First-principles data

Compound & Space group & Case & Method & Remark & Result & observed \\
\hline
LiMgVO4 & Cmcm & - & HSE06 hybrid DFT & - & calculated minimum direct band gap 5.10 eV & band gap 3.43 eV (powder, UV-Vis diffuse reflectance) \\
Ca2GeAsCl5 & P3m1 & - & r2SCAN+rVV10 & or more & heaviest principal electron mass 50 mₑ; largest principal effective mass of holes 50 mₑ & - \\
TlLuS$_{2}$ & R$\bar{3}$m & - & r2SCAN meta-GGA & - & CBM effective mass 0.80 mₑ & - \\
GaOF & P4$_{1}$2$_{1}$2 & - & r2SCAN+D4 & - & magnetic moment 0.00 μ_B/atom & - \\
SrLaAlO$_{4}$ & I4mm & - & r2SCAN, for one domain at 0 K & - & magnitude of d$_{33}$ along [001] 8.8 pC/N & - \\
AgGaSiSe4 & P1 & - & r2SCAN meta-GGA & - & magnetic moment 0.00 μ_B/atom & - \\
ScCoGeH & P4/nmm & - & DFT (PBEsol) & - & electrical resistivity of a square nanowire 8 nm wide at 300 K 39.5 μΩ·cm & - \\
ZrPI & C2/m & - & HSE06 hybrid DFT & - & calculated bandgap energy 0.00 eV & - \\
SrHgTi$_{2}$O$_{6}$ & P4$_{2}$/nmc & gap: HSE06, wavelength: 589, thickness: 500 & HSE06 (with r2SCAN's spin-orbit coupling added) & - & calculated band gap with SOC 3.03 eV; calculated difference between the minimum direct and fundamental band gaps including spin–orbit coupling 0.00 eV & - \\
WAlC$_{2}$ & P$\bar{6}$m2 & - & r2SCAN meta-GGA & - & mean atomic volume 10.2 Å^3/atom & - \\
TmNi2In & Fm-3m & - & r2SCAN meta-GGA & - & enthalpy of formation -0.43 eV/atom & - \\
ScCuGe & P6$_{3}$mc & - & r2SCAN meta-GGA & - & enthalpy of formation -0.71 eV/atom & - \\
SrHgBi & P6$_{3}$mc & - & HSE06 hybrid DFT & - & mean atomic volume 33.4 Å^3/atom & - \\
Mg$_{3}$Pt$_{3}$Ge$_{2}$Sb & I$\bar{4}$m2 & - & r2SCAN, for the best-conducting or the mean polarisation & - & lowest plasmon resonance energy (max-conductivity or avg. polarization) 16.18 eV & - \\
CaZn$_{2}$O$_{3}$ & Cmc2$_{1}$ & - & HSE06 hybrid DFT & - & enthalpy of formation -1.99 eV/atom & - \\
Li$_{5}$Pt$_{2}$ & Ibam & - & r2SCAN+rVV10 & - & enthalpy of formation -0.32 eV/atom & - \\
NiRhIr$_{8}$ & P4/m & - & time-dependent r2SCAN & - & energy of the dominant peak in the electron energy-loss spectrum from time-dependent DFT 34.2 eV & - \\
TiMo & Cmmm & - & anisotropic Eliashberg theory in PBEsol & - & anisotropic Eliashberg T$_{c}$ 6.9 K & Ti0.5Mo0.5 (alloy, β, Im-3m): superconducting temperature 1.8 K (polycrystal, quenched from 1100 °C, magnetic) \\
Zr$_{3}$Ru & P4/mmm & - & DFT (PBE) & - & enthalpy of formation -0.30 eV/atom & - \\
LiBaTeF & P4/nmm & - & r2SCAN meta-GGA & - & crystal density 4.87 g cm⁻³; E$_{compound}$ − E$_{competing}$ phases 55 meV per atom; atomisation energy per atom 4.28 eV/atom & - \\
PbTa$_{2}$V$_{2}$O$_{11}$ & Cm & - & r2SCAN meta-GGA & - & crystal density 5.87 g cm⁻³; E$_{compound}$ − E$_{competing}$ phases 3 meV per atom; atomisation energy per atom 6.38 eV/atom & - \\
YCuTe2 & P63mc & - & HSE06 hybrid DFT & - & calculated bandgap energy 1.27 eV & YCuTe2 (low-temperature trigonal, P-3m1): band gap 0.6 eV (ceramic) \\
CsCl-type ScRu & - & - & r2SCAN meta-GGA & - & enthalpy of formation -0.56 eV/atom & formation enthalpy -89 kJ/mol, or -0.461 eV per atom (give or take 0.023, by direct synthesis calorimetry) \\
ZrSnO$_{3}$ & R3m & - & r2SCAN meta-GGA & - & enthalpy of formation -2.66 eV/atom & - \\